First-principles data

## L12 Ni₃Fe, under uniaxial strain of -2% in the [110] direction
r2SCAN+rVV10 results
volume: 11 Å³ per atom
experiment: unstrained Ni3Fe (Pm-3m): volume 11.14 Å³/atom (diffraction)

## dysprosium cobalt silicide (DyCoSi₃) (I4mm), constrained to the DyIrSi₃ lattice
PBEsol+SOC results
density of states within about 0.2 eV of the Fermi level: 1.446 states/eV per atom
largest spin moment on one atom: 4.501 μB
largest orbital moment on one atom, in size: 3.154 μB

## intermetallic ZrPdAuAl (Imm2)
DFT (PBEsol) results
calculated band gap: 0.0 eV

## LaIr₂B₂N (I4/mmm), +1.6% strain along [001], no Poisson relaxation
SCAN+rVV10 results
density of states within about 0.2 eV of the Fermi level: 0.185 states/eV per atom
energy relative to the unstrained cell: 3.908 meV/atom
uniaxial stress, positive in tension: 6.231 GPa